Formula & Space group & System & Method & Remark & Result & observed \\
\hline
tetragonal Pb$_{2}$HfSnO$_{6}$ & P4/mmm, No. 123 & - & PBE & - & volume 14 Å³/atom & - \\
monoclinic Mo$_{3}$CrN$_{4}$ & C2/m, No. 12 & +1.5% [0001] uniaxial strain & r2SCAN+rVV10 & - & calculated band gap 0.0 eV & - \\
cubic YCo$_{2}$ & Fd-3m, No. 227 & fixed ZrCo$_{2}$ cell & PBEsol & - & mean distance to the nearest neighbour 2.542 Å; mean distance from the Y site to its 16 nearest neighbours 2.850 Å & - \\
tetragonal Al$_{2}$TeO$_{6}$ & P-42$_{1}$m, No. 113 & - & MACE-MPA-0+D3(BJ) (machine-learned potential) & - & shear modulus (Hill average) 97.95 GPa; Young's modulus (Hill average) 252.2 GPa; energy relative to the P42/mnm order 189.3 meV/atom & - \\
beta-Si$_{3}$N$_{4}$ & P6$_{3}$/m, No. 176 & biaxially strained by +1% in the (0001) plane & HSE06@PBE & - & calculated band gap 5.9 eV & unstrained Si3N4 (amorphous): band gap = 5.0 eV (approximate value) \\
rhombohedral LiZn$_{3}$SbO$_{6}$ & R-3c, No. 167 & - & r²SCAN & doubtful: it includes the strain energy of another functional's geometry & formation energy -1.6 eV/atom & - \\
rhombohedral GaAlPSb & R3m, No. 160 & +2% (0001) biaxial strain, out-of-plane dimension fixed & MACE-MPA-0 (machine-learned potential) & - & energy relative to the unstrained cell 9.152 meV/atom; mean in-plane stress, positive in tension 2.830 GPa & - \\
monoclinic PbSnS$_{2}$ & Cm, No. 8 & biaxially strained by -4.5% in the (010) plane & PBEsol & - & energy relative to the unstrained cell 37.67 meV/atom; mean in-plane stress, positive in tension -5.665 GPa & - \\
monoclinic PbMg$_{5}$S$_{2}$Se$_{4}$ & Cm, No. 8 & - & r2SCAN+rVV10 & - & hole mass (harmonic mean over directions) 0.776 m_e & - \\
orthorhombic Li$_{2}$AgAlN$_{2}$ & Pmn2$_{1}$, No. 31 & at a pressure of 6 GPa & PBE & - & volume 10 Å³/atom & - \\
cubic ZrI$_{4}$ & P-43m, No. 215 & +2% (001) biaxial strain, out-of-plane dimension fixed & LDA & doubtful & hole mass (harmonic mean over directions) 1.057 m_e & - \\
berthierite (FeSb$_{2}$S$_{4}$) & - & biaxially strained by +2.4% in the (001) plane & PBE0 & - & calculated band gap 2.5 eV & - \\
tetragonal RbLiMgF$_{4}$ & P4/mmm, No. 123 & at a pressure of 2 GPa & LDA & doubtful & hole mass (harmonic mean over directions) 3.089 m_e & - \\
beta-Sn$_{3}$N$_{4}$ & P6$_{3}$/m, No. 176 & - & PBEsol & - & bulk modulus 114 GPa & Sn3N4 (γ, spinel, Fd-3m): bulk modulus = 149 GPa (equation of state) \\
zinc-blende SiSn & - & +1% [111] uniaxial strain & GW (G0W0@PBE) & - & calculated smallest direct gap 0.841 eV & - \\
trigonal Bi$_{2}$SbTe$_{3}$ & P3m1, No. 156 & - & vdW-DF-C09 & doubtful: it includes the strain energy of another functional's geometry & formation energy -0.2 eV/atom & - \\
MoSSe & - & sheet & PBEsol & doubtful & electron affinity 3.6 eV & - \\
monoclinic Sn$_{3}$GeSi$_{2}$N$_{8}$ & Pm, No. 6 & - & PBE+D3(BJ) & - & volume 14 Å³/atom & - \\
HfN & F-43m & - & PBE & - & formation energy -1.5 eV/atom & HfN (B1, Fm-3m): formation enthalpy = -88.2 kcal/mol (298 K) \\
monoclinic InCuH$_{2}$O$_{2}$ & C2, No. 5 & - & WC & doubtful: it includes the strain energy of another functional's geometry & formation energy -0.7 eV/atom & - \\
trigonal BaCd$_{2}$P$_{2}$ & P-3m1, No. 164 & biaxially strained by -0.5% in the (11-20) plane & WC & - & electron effective mass 0.06 m_e & - \\
w-BN & - & - & rVV10 & - & density 3.413 g/cm³; mean distance to the nearest neighbour 1.573 Å; lattice constant a 2.564 Å; lattice constant c 4.242 Å; shortest distance from B to another atom 1.573 Å & density = 3.48 g/cm³ (wurtzite, 300 K), a = 2.55, c = 4.213 Å (w-BN, 298 K, X-ray structural analysis) \\
tetragonal ZnSe & P4/nmm, No. 129 & - & LDA & doubtful: it includes the strain energy of another functional's geometry & energy relative to the zinc blende structure 180.6 meV/atom & - \\
SnSb$_{2}$Te$_{4}$ & - & sheet & rSCAN & - & calculated band gap 0.8 eV & - \\
rhombohedral SiC$_{3}$ & R3m, No. 160 & +1.5% (0001) biaxial strain, out-of-plane dimension fixed & PBEsol & - & energy relative to the unstrained cell 7.425 meV/atom; mean in-plane stress, positive in tension 9.669 GPa & - \\
orthorhombic HfZr$_{2}$GeO$_{8}$ & Amm2, No. 38 & at a pressure of 1.5 GPa & r²SCAN & - & volume 11 Å³/atom & - \\
α-Ge$_{3}$N$_{4}$ & - & at a pressure of 4 GPa & PBEsol & without LO-TO splitting & highest zone-center phonon 898 cm-1 & Ge3N4 (Fd-3m) at ambient pressure: highest zone-centre phonon = 856 cm⁻¹ (powder, Raman spectroscopy) \\
NbSe$_{2}$ & - & sheet & PBE & without LO-TO splitting & highest zone-center phonon 298 cm-1 & - \\
tetragonal Pb$_{2}$ZrTiO$_{6}$ & P4/mmm, No. 123 & - & mBJ & doubtful & electron effective mass 1.00 m_e & - \\
CsCl-type NiAl & - & +2% uniaxial deformation along [111], cell otherwise fixed & EAM (force field) & without LO-TO splitting & highest zone-center phonon 269 cm-1 & - \\
Ta6Ni16Ge7 & Fm-3m & - & PBE & - & largest spin moment on one atom 0.000 μB & - \\
rhombohedral Al$_{2}$AsSb & R3m, No. 160 & biaxially strained by +1.5% in the (0001) plane & PET-OMat-S (machine-learned potential) & without LO-TO splitting & highest zone-center phonon 344 cm-1 & - \\